titanite-type CaGe2O5 (C2/c) was studied in rigid-ion Morse (force field), where its average volume per atom equals 11.8 A^3/atom. Experiment gives CaGe2O5 (P1) a volume of 11.28 Å³/atom (diffraction).
Within HISS, Ca3Cd2 (Immm) is found to have an average volume per atom of 33.2 A^3/atom.
Within MACE-MPA-0 (machine-learned potential), NaBaSF (P4/nmm, #129) (uniaxial [001] strain of +2.4%) is found to have an average volume per atom of 23.5 A^3/atom.
BaAuGaSn2 (I4mm) was studied in HISS, where its average volume per atom equals 25.9 A^3/atom.